compound & space group & case & theory & remark & result & experiment \\
\hline
LaYO3 & P21/m & (010) surface, 3.8 Å film & PBE0@PBE & - & calculated band gap 5.30 eV & - \\
PtTe & R-3m, #166 & neutral Te self-interstitial, supercell of 28 atoms, under platinum-rich conditions & r²SCAN+rVV10 & - & formation energy 2.53 eV & - \\
brookite (TiO2) & - & (010) slab, film thickness 4.6 Å & PBEsol & - & ionization energy 7.97 eV & TiO2 (anatase, I41/amd): ionisation energy 7.3 eV (valence band maximum relative to vacuum) \\
cubic CsO4Cl & F-43m, #216 & (110) slab, film thickness 5.7 Å & PBE+D3(BJ) & doubtful: the cells may differ in a second way, such as a distortion that only some of them made, so their differences needn't come from the stated change & electron affinity 1.37 eV & - \\
AlInGa2O6 & R3, #146 & - & MACE-MPA-0 (machine-learned potential) & - & transverse speed of sound in a polycrystal 3.704 km/s; elastic Debye temperature 564.8 K & - \\
In4AlPAs4 & Cm, #8 & neutral Al-on-In antisite defect (site 2 of 4), 30-site supercell, all Δμ = 0 relative to the elemental phases & r2SCAN & - & formation energy -0.45 eV & - \\
GeSb2Te4 & R-3m, #166 & - & PBEsol & - & volume 28.8 Å³ per atom & - \\
AgAl & Pm, #6 & Al-site Si (site 2 of 4), sublattice concentration 1/16 & r2SCAN & - & lattice constant a 5.640 Å; lattice constant b 2.890 Å; lattice constant c 8.051 Å; mean distance from the doped site to its 12 nearest neighbours 2.837 Å; change in volume per atom -0.188 % & - \\
Ta3WMo2 & Amm2, #38 & neutral Ta-on-Mo antisite defect (8-fold site), 24-site supercell, all Δμ = 0 relative to the elemental phases & PET-OMAD-S (machine-learned potential) & - & formation energy 0.03 eV & - \\
wolframite InTaO4 & P2/c & neutral Ta vacancy, 24-atom cell, from the pure elements & PBE & - & formation energy 17.59 eV & - \\
Ni2Au & C2/m, #12 & (100) slab, film thickness 6.5 Å & PBE & - & work function 5.10 eV & - \\
WMoSTe3 & C2/m, #12 & 2D sheet, thickness 1 layer & HSE06 & doubtful & ionization energy 4.96 eV & - \\
ThRu2B2 & Fddd & (001) surface, 7.5 Å film & r²SCAN+SOC & - & work function 3.12 eV & - \\
double perovskite Cs2AgInBr6 & Fm-3m, #225 & - & PBE & - & volume 35.6 Å³ per atom & - \\
α-ZrSi & Pnma & (010) surface, 5.7 Å film & PBE & doubtful: it includes the strain energy of another functional's geometry & surface energy 1.81 J/m² & - \\
MgSn3O4 & I4mm & - & PBE0@PBE & - & calculated band gap 2.59 eV & - \\
BeZnS2 & P3m1, #156 & neutral Be-on-S antisite defect (next to 3 Be and 1 Zn), -3% biaxial (0001) strain, 36-atom supercell, elemental reference states & PBEsol & doubtful: it includes the strain energy of another functional's geometry & formation energy 7.47 eV & - \\
Hf3SSe5 & Cm, #8 & neutral Se vacancy (site 2 of 5), periodic cell with 27 atoms & PBE+D3(BJ) & - & mean outward shift of the defect site's first shell of neighbours 0.289 Å; largest shift of a host atom 0.293 Å & - \\
Mg3HgSTe3 & P3m1, #156 & (11-20) slab, film thickness 11.1 Å & PW91 & - & ionization energy 5.28 eV & - \\
KAlF4 & I-4m2 & (100) surface, 11.0 Å film & LDA & - & ionization energy 9.14 eV & - \\
ZrSiC2 & R3m, #160 & (11-20) slab, film thickness 9.9 Å & LDA & - & electron affinity 3.16 eV & - \\
HfO2 & Pca2_1, #29 & (100) slab, film thickness 10.4 Å & optB86b-vdW & doubtful: it includes the strain energy of another functional's geometry & surface energy 1.76 J/m² & - \\
InS & P63/mmc & sheet, 2 layers & PBE & - & ionization energy 5.93 eV & - \\
PbTiTe3 & R3m & sheet, 2 layers & LDA & - & work function 5.14 eV & - \\
Mo2STe3 & P3m1, #156 & neutral Mo vacancy (next to 3 S and 3 Te), periodic cell with 24 atoms & rev-vdW-DF2 & - & calculated gap between filled and empty levels 0.000 eV & - \\
WMoPt2 & Pmm2, #25 & Pt-site Au (site 1 of 2), doped with 12.5% gold & rVV10 & - & density of states within about 0.4 eV of the Fermi level 0.657 states/eV per atom & - \\
ZrTa2C3 & Immm, #71 & (001) slab, film thickness 14.5 Å & PBE & - & work function 4.21 eV & - \\
α-cristobalite SiO2 & P41212 & (001) surface, 12.4 Å film & PBE & - & surface energy 1.89 J/m² & SiO2 (amorphous): mean surface energy 0.26 J/m² (siloxane (Si-O-Si) surface) \\
NiAs-type CrTe & P6_3/mmc, #194 & - & PBE & - & volume 23.2 Å³ per atom & volume 21.31 Å³/atom (diffraction) \\
PdNi & P-6m2 & (11-20) surface, 9.3 Å film & PBEsol & - & density of states within about 0.2 eV of the Fermi level 1.654 states/eV per atom; spin polarisation near the Fermi level -77.67 %; largest spin moment on one atom 0.875 μB & - \\
InAlPAs & Pm, #6 & As-site Sn (site 2 of 3), sublattice concentration 1/6 & PBEsol & doubtful & net spin moment of the cell 0.268 μB; largest spin moment on one atom 0.064 μB & - \\
Si3C & R3m, #160 & Si-site Mg (next to 3 C), sublattice concentration 1/21 & r2SCAN & - & density of states within about 0.4 eV of the Fermi level 0.133 states/eV per atom & - \\